First-principles data

Formula & Space group & System & Functional & Remark & Result & experiment \\
\hline
Ta$_2$SiS$_2$ & - & ultrathin sheet & DFT (PBEsol) & - & electronic DOS in a window of about ±0.2 eV centered on the Fermi energy 0.351 states/eV per atom; in-plane ⟨Y$_{2D}$⟩ 103.0 N/m & - \\
HfGeO$_4$ & R$\bar{3}$m & same cell size and shape as HfTiO$_4$ & HSE06 hybrid DFT & - & calculated lowest direct band-gap energy E$_{dir}$ 3.200 eV & - \\
Hg$_3$Zr & Pm$\bar{3}$m & - & PET-OMat-S (machine-learned potential) & - & mean atomic volume 22.1 A^3/atom & volume 20.79 Å³/atom (diffraction) \\
InScCdO$_4$ & R3m & +1.5% uniaxial strain parallel to [0001] & r2SCAN meta-GGA & - & calculated lowest direct band-gap energy E$_{dir}$ 1.587 eV & - \\
NbZrN$_2$ & P4/mmm & - & PET-OMat-S (machine-learned potential) & - & E$_f$ -1.36 eV atom⁻¹ & - \\
MnCoO$_2$ & R$\bar{3}$m & - & WC & - & net magnetization 0.50 Bohr magnetons per atom & - \\
InAlO3 & R3c & - & PBE0@PBE & - & calculated lowest direct band-gap energy E$_{dir}$ 4.751 eV & - \\
W$_5$Ti$_2$ & Fmmm & +1% uniaxial strain parallel to [100] & DFT (PBEsol) & - & mean atomic volume 15.7 A^3/atom & - \\
NiNb$_4$Dy$_9$ & P6$_3$/mmc & - & DFT (PBE) & - & mean atomic volume 25.7 A^3/atom & - \\
ZrTiO4 & C2/m & +2.4% uniaxial strain along [010] & DFT (PBEsol) & - & largest O–ligand distance in the first coordination shell 2.201 angstrom; mean ε$_{trans}$ -0.595 % & - \\
NbTa$_5$ & P2/m & +1.5% (001) biaxial strain, out-of-plane dimension fixed & DFT (PBEsol) & - & electronic DOS in a window of about ±0.2 eV centered on the Fermi energy 1.342 states/eV per atom; elastic strain energy 10.50 meV per atom; average in-plane stress (tensile positive) 6.327 GPa & - \\
SrAl6HfO12 & C2 & - & DFT (PBE) & - & E$_f$ -2.97 eV atom⁻¹ & - \\
GeSi$_2$O$_6$ & C2 & ε$_{biax}$ = +2.4% in the (001) plane & HSE06 hybrid DFT & - & calculated bandgap 6.64 eV & - \\
ZrSe3 & - & sheet & optB86b-vdW & - & calculated lowest direct band-gap energy E$_{dir}$ 0.565 eV & - \\
SnAuAg & I4mm & - & DFT (PBEsol) & - & E$_f$ -0.09 eV atom⁻¹ & - \\
Al$_2$ScYN$_4$ & Pmm2 & ε$_{biax}$ = -1.5% in the (100) plane & LAK & - & m$_e$* 0.39 m₀ & - \\
MnRb$_2$CsF$_5$ & P4/mbm & - & r2SCAN meta-GGA & - & maximum spin magnetic moment on a single atom 4.520 μB & - \\
CuCoFe & P3m1 & - & DFT (PBEsol) & doubtful & net magnetization 1.18 Bohr magnetons per atom & - \\
VCa$_3$CAs$_2$ & P$\bar{6}$m2 & - & MACE-MPA-0 (machine-learned potential) & without LO-TO splitting & ω$_{max}$(Γ) 307 cm⁻¹ & - \\
SnSi$_{11}$ & P$\bar{4}$m2 & ε$_{biax}$ = +2% in the (001) plane & DFT (PBEsol) & - & elastic strain energy 7.793 meV per atom; average in-plane stress (tensile positive) 2.893 GPa & - \\
SbF$_3$ & Fm$\bar{3}$m & - & DFT (PBE) & - & mean atomic volume 11.5 A^3/atom & SbF3 (Ama2): volume 16.76 Å³/atom (diffraction) \\
Pt$_5$Pd$_4$Fe$_2$Mn & Pmm2 & same cell size and shape as MnFe$_2$Pd$_4$Ni$_5$ & DFT (PBEsol) & - & electronic DOS in a window of about ±0.4 eV centered on the Fermi energy 0.915 states/eV per atom; spin polarization near the Fermi level -20.56 %; maximum spin magnetic moment on a single atom 3.512 μB & - \\
Co$_6$BGe$_4$ & P6$_3$/mmc & - & DFT (PBE) & - & net magnetization 0.00 Bohr magnetons per atom & - \\
Mo$_2$W$_3$N$_5$ & Amm2 & ε$_{biax}$ = +1.6% in the (100) plane & WC & - & electronic DOS in a window of about ±0.2 eV centered on the Fermi energy 0.527 states/eV per atom & - \\